{"formula": "trigonal HgO", "sg": "P3_221", "case": "uniaxial strain ∥ [11-20]: +1%", "measured": "unstrained HgO (Imm2): volume = 16.13 Å³/atom (diffraction)", "xc": "r2SCAN+D3(BJ)", "mean atomic volume [Å³ per atom]": 16.3}
{"formula": "rhombohedral Al5N4As", "sg": "R-3m", "xc": "r2SCAN meta-GGA", "mean atomic volume [Å³ per atom]": 10.2}
{"formula": "CaTiCl6", "sg": "R-3", "xc": "r2SCAN meta-GGA", "heat of formation [eV/atom]": -2.11}
{"formula": "rhombohedral Sn3GeSe4", "sg": "R3m", "case": "uniaxial strain ∥ [0001]: +0.5%", "xc": "DFT-LDA", "remark": "doubtful: the gap is so narrow that the bands may be crossed or inverted", "computed lowest direct bandgap [eV]": 0.116}